Simulation summary

| crystal | symmetry | system | method | calculated smallest direct gap [eV] | experimental value |
|---|---|---|---|---|---|
| gallium niobate | #65 | (001)-plane biaxial strain: +1% | WC | 1.529 | - |
| 4H-ZnS | P63mc | -3% biaxial strain in the (0001) plane | HSE06@PBE | 3.229 | unstrained ZnS (4H, P63mc): band gap 3.85 eV |
| P-gold(I) bromide | - | uniaxially strained by +2% along [100], zero transverse strain | HSE06@PBE | 2.459 | - |
| silver metaphosphate | #227 | - | PBEsol | 0.765 | - |
| KFeSe2 | C2/c | +1.5% biaxial strain in the (001) plane | PBEsol | 0.519 | - |
| YScSi2O7 | #5 | (010)-plane biaxial strain: +2% | rSCAN | 5.548 | - |
| WMo3Te8 | #25 | under uniaxial strain of -1% in the [001] direction | HSE06@PBE | 1.278 | - |
| Sr3Ti2PbO9 | P4/mmm | - | revPBE+U | 1.386 | - |
| silver aluminum sulfide | #156 | under uniaxial strain of +1% in the [1-100] direction | GW (G₀W₀@PBE) | 2.935 | unstrained AgAlS2 (I-42d): band gap 3.19 eV (single crystal, 300 K, thermoreflectance) |
| Sn2Ge3Te5 | #12 | (001)-plane biaxial strain: +1.5% | rev-vdW-DF2 | 0.422 | - |
| InBAsP | #31 | (001)-plane biaxial strain: -0.8% | GLLB-SC | 0.642 | - |
| barium antimonate | #162 | - | HSE06 | 4.775 | - |
| GaY3N4 | P-43m | - | LDA | 0.358 | - |
| vacancy-ordered double perovskite cesium tellurium chloride | - | pressure: 3 GPa | r2SCAN | 2.894 | - |
| InGa3Te4 | #156 | under uniaxial strain of +2% in the [1-100] direction | HSE06@PBE | 0.607 | - |
| tetragonal BaTiO3 | P4mm | +1% biaxial strain in the (110) plane | HSE06 | 3.753 | unstrained BaTiO3 (tetragonal, P4mm): smallest direct gap 3.05 eV (single crystal, 298 K, from k^2 extrapolation, optical absorption edge) |
| InPO3 | R3m | - | LDA | 1.042 | - |
| La4TeS3O4 | #8 | (100)-plane biaxial strain: -0.5% | HSE06@PBE | 2.719 | - |
| Cs3RbPt2Cl12 | #115 | +4.5% [001]/[100] shear strain | PBE | 1.981 | - |
| PbCd2ZnSe4 | #156 | pressure: 3 GPa | PBE+D3(BJ) | 1.036 | - |
| BaAl2ZrO6 | R32 | - | PBE0 | 5.330 | - |
| MgZn3S2Se2 | P3m1 | - | GW (G₀W₀@PBE) | 2.913 | - |
| TiP2S6 | #43 | - | HSE06 | 2.437 | - |
| Bi2Se3 | Pnma | -3% biaxial strain in the (010) plane | PBE+D3(BJ) | 0.711 | unstrained Bi2Se3 (quintuple-layer structure, R-3m): band gap 0.3 eV (ARPES) |